Simulation summary

When Mg3Sr (space group Fm-3m) is calculated with DFT (PBEsol), the cell volume per atom is 27.6 Å³ per atom. We ran mBEEF on TiZnB (space group P-3m1) and found that its cell volume per atom is 12.4 Å³ per atom. We ran PBEsol+D3 on SrMgSi4 (space group P6/mmm) and found that its cell volume per atom is 18.6 Å³ per atom. When gamma-P3N5 (space group Imm2) (-1% uniaxial strain along [100]) is calculated with DFT (PBEsol), the cell volume per atom is 9.3 Å³ per atom. When unstrained P3N5 (Imm2) is measured, the volume is 9.25 Å³/atom (diffraction).